{"formula": "orthorhombic Sn3MgCs2Se8", "sg": "P212121", "xc": "vdW-DF2", "volume per atom [A^3/atom]": 37.3, "experiment": "volume = 33.29 Å³/atom (293 K, diffraction)"}